{"formula": "Heusler ScNi2Sn", "sg": "No. 225", "xc": "r2SCAN meta-GGA", "G-modulus [GPa]": 59, "Young modulus [GPa]": 155}
{"formula": "PdS2", "sg": "No. 15", "case": "temperature: 600, bands: hse06, carriers: electrons, doping: 19", "xc": "strained cells' levels (r2SCAN, without spin-orbit coupling)", "electron deformation potential [eV]": 1.8}
{"formula": "rock-salt MgS", "xc": "r2SCAN+rVV10", "G-modulus [GPa]": 59, "Young modulus [GPa]": 143}
{"formula": "Tb4FeCr3O12", "sg": "P2/m", "xc": "r2SCAN+rVV10", "ρ [g/cm^3]": 8.01, "decomposition energy (negative if stable) [meV/atom]": 84}
{"formula": "α-BiB3O6", "sg": "No. 5", "xc": "r2SCAN meta-GGA", "enthalpy of formation [eV atom⁻¹]": -2.29}
{"formula": "AuSiAs", "sg": "No. 160", "xc": "HSE06 hybrid DFT", "computed E_g (direct) [eV]": 1.96}
{"formula": "Ca3MgTa2N6", "sg": "No. 12", "xc": "HSE06 hybrid DFT", "computed E_g (direct) [eV]": 2.32}
{"formula": "Na3MgN", "sg": "P4/nmm", "xc": "r2SCAN meta-GGA", "enthalpy of formation [eV atom⁻¹]": -0.19}
{"formula": "IrBO3", "sg": "No. 167", "xc": "HSE06 hybrid DFT", "computed electronic band gap [eV]": 3.61}
{"formula": "MgTe", "sg": "No. 166", "xc": "r2SCAN+rVV10", "ρ [g/cm^3]": 4.85, "cohesive energy [eV atom⁻¹]": 3.16, "measured": "MgTe (hexagonal, P63mc): density = 3.86 g/cm³; MgTe (phase not stated): cohesive energy = 2.86 eV per atom (heats of formation)"}
{"formula": "Ca2V2O7", "sg": "C2/m", "xc": "Meep, on r2SCAN with the gap of HSE06", "193 nm extinction ratio as a wire-grid polarizer [dB]": 21.9, "transmission of the wire grid at 193 nm [%]": 33}
{"formula": "MgAl2SnAs4", "sg": "No. 82", "case": "wavelength: 670, thickness: 2500, diameter: 30, bias: 5, gap: HSE06, bands: semilocal", "xc": "HSE06, with r2SCAN's spin-orbit correction", "computed band gap energy E_g of the photodiode material [eV]": 1.42}
{"formula": "Rb2W3O9(SeO3)", "sg": "No. 173", "xc": "r2SCAN, static, by perturbation theory", "largest zero-frequency second-harmonic coefficient d for co-polarized fields [pm/V]": 6.70, "static powder d_eff [pm/V]": 5.50}
{"formula": "GeOsS", "sg": "No. 19", "xc": "r2SCAN+rVV10", "ρ [g/cm^3]": 10.23, "decomposition energy (negative if stable) [meV/atom]": 17, "cohesive energy [eV atom⁻¹]": 5.56}
{"formula": "InPa3N6", "sg": "Cmc21", "xc": "r2SCANh", "enthalpy of formation [eV atom⁻¹]": -1.56}
{"formula": "scheelite LuVO4", "xc": "r2SCAN+U", "bulk elastic modulus [GPa]": 166, "measured": "LuVO4 (I41/amd): bulk modulus = 147 GPa (powder, high-pressure X-ray diffraction in methanol-ethanol)"}